First-principles data

Task: estimate the PBE result for Ti2ZrPb3O9 (space group No. 123).
Answer: length of lattice vector a 4.062 Å, c-axis lattice parameter 12.06 Å, crystal density 7.950 g/cc and nearest-neighbor distance averaged over all atoms 2.149 Å

Task: estimate the PBEsol result for GeSi2N4 (space group No. 74) (uniaxial strain ∥ [100]: -1.2%).
Answer: mean atomic volume 8.8 Å^3/atom

Experiment gives Bi2Mg2Ca (P-3m1) a = 4.73, c = 7.68 Å (diffraction) and a density of 5.8 g/cm³ (Al2CaSi2 type, direct density measurement).
Task: estimate the PBEsol result for Bi2Mg2Ca (space group No. 164).
Answer: length of lattice vector a 4.733 Å, c-axis lattice parameter 7.598 Å, crystal density 5.707 g/cc, nearest-neighbor distance averaged over all atoms 2.987 Å, shortest bond length from Mg to its first coordination sphere 2.915 Å and distance from Mg to its farthest first-shell neighbor 2.973 Å

Task: estimate the PBE result for chalcopyrite AgGaS2 (space group I-42d) (+2% biaxial strain in the (001) plane, other dimensions held) (remark: doubtful).
Answer: strain energy 6.521 meV/atom

Q: What does GW (G0W0 from PBE) give for ordered Mg0.75Zn0.25O (space group No. 221)?
A: The theoretical minimum direct band gap is 5.159 eV.

Q: What does PBEsol give for Ba2PCl (space group No. 166) (uniaxial strain ∥ [1-100]: +1.5%)?
A: The theoretical bandgap energy is 0.89 eV.

Task: estimate the PBEsol result for ZnAgOsTa (space group No. 99) (at a pressure of 8 GPa).
Answer: density of states within about 0.2 eV of the Fermi energy 0.512 states/eV per atom and Fermi velocity averaged over the Fermi surface 3.951 10⁵ m/s

Q: What does PBEsol give for YSeH (space group P-6m2) (+2.4% uniaxial strain along [11-20], other dimensions held)?
A: The strain energy is 4.482 meV/atom and the uniaxial normal stress (compression negative) is 4.105 GPa.